* dititanium nitride (Ti2N) (P-3m1, no. 164), constrained to the Hf2N lattice: r2SCAN meta-GGA (remark: without LO-TO splitting) top optical phonon 449 cm⁻¹
* F2 H1 Li3 (Immm, no. 71): DFT (PBEsol) mean electron mass 0.84 electron masses
* Nb3Mo3CuAl (Pmm2): DFT (PBEsol) volume 15.6 Å³ per atom
* LaAgCuIn3 (P-6m2): LAK theoretical band gap 0.00 eV
* Co2 Fe1 Ga1 (P4/mmm, no. 123): r2SCAN+SOC net moment 1.28 μB per atom [measured: Co2 Fe1 Ga1 (Fm-3m): saturation moment per atom = 1.29 μB]
* AgCuSn (P-6m2): RPA@r2SCAN energy of formation 0.13 eV per atom
* SrCa3Hg2Ge2 (P-4m2): DFT-LDA highest zone-centre vibration of the computed cell 206.7 cm⁻¹, energy of mixing from Sr2HgGe and Ca2HgGe in the Fm-3m structure 8.019 meV/atom
* Pt1 S4 Sn1 (Imma, no. 74): DFT (PBEsol) volume 21.9 Å³ per atom
* Y2Mn2FeCoGe4 (C222): DFT-LDA (remark: doubtful: it includes the strain energy of another functional's geometry) energy of mixing from YMnFeGe2 and YMnCoGe2 in the I-4m2 structure 1.213 meV/atom
* ordered Y2In0.5Al0.5 (P-6m2, no. 187), constrained to the Sc4InAl lattice: TM density of states within about 0.2 eV of the Fermi level 1.296 states/eV per atom
* Ga1 Ir2 Zr1 (I4/mmm, no. 139), constrained to the TiIr2Ga lattice: LAK density of states within about 0.2 eV of the Fermi level 0.198 states/eV per atom, mean Fermi velocity 9.403 10⁵ m/s
* K1 Lu2 Nb1 O6 (C2/m, no. 12): r2SCAN meta-GGA mean electronic relative permittivity 3.924, long-wavelength refractive index (mean over directions) 1.981
* B2 Ba1 Ge1 O6 (R-3, no. 148), +0.75% uniaxial deformation along [0001]: DFT-LDA theoretical smallest direct gap 4.436 eV
* Na2 S2 Se2 Si1 Zn1 (Fmm2, no. 42), under biaxial strain of +1.2% in the (010) plane: SCAN+rVV10 energy relative to the unstrained cell 2.029 meV/atom, mean in-plane stress, positive in tension 1.147 GPa
* potassium aluminate (KAlO2) (Pna21, no. 33): r2SCAN+rVV10 volume 14.3 Å³ per atom [measured: KAlO2 (Pbca): volume = 14.35 Å³/atom (diffraction)]
* C1 Si5 (P3m1, no. 156), under biaxial strain of +1.6% in the (0001) plane: DFT-LDA volume 16.7 Å³ per atom
* Bi1 La1 O6 Sc2 (R3, no. 146): DFT (PBEsol) elastic Debye temperature 436.2 K
* La3InS (Pm-3m): r2SCAN meta-GGA lowest optical phonon at the zone centre (negative if imaginary) 37.05 cm⁻¹
* Ta6Te3S (Amm2), -2% uniaxial strain along [010]: rVV10 density of states within about 0.2 eV of the Fermi level 0.631 states/eV per atom, energy relative to the unstrained cell 5.485 meV/atom, uniaxial stress, positive in tension -3.886 GPa
* Al1 In1 Ni1 Pd1 (F-43m, no. 216): SevenNet-l3i5 (machine-learned potential) (remark: without LO-TO splitting) top optical phonon 205 cm⁻¹
* ZnO (R3m): r2SCAN meta-GGA volume 11.9 Å³ per atom [measured: ZnO (P63mc): volume = 11.90 Å³/atom (293 K, diffraction)]
* C1 Ga1 Hf1 Ti1 (P-3m1, no. 164): PET-OMAD-S (machine-learned potential) energy of formation -0.79 eV per atom
* α-Sr2VO4, under biaxial strain of +0.8% in the (100) plane: r2SCAN meta-GGA density of states within about 0.2 eV of the Fermi level 0.278 states/eV per atom, spin polarisation near the Fermi level 97.59 %, largest spin moment on one atom 0.858 μB, energy relative to the unstrained cell 1.450 meV/atom, mean in-plane stress, positive in tension 2.187 GPa
* RuAl2 (I4/mmm), -0.75% uniaxial strain along [110]: r2SCAN meta-GGA (remark: without LO-TO splitting) top optical phonon 457 cm⁻¹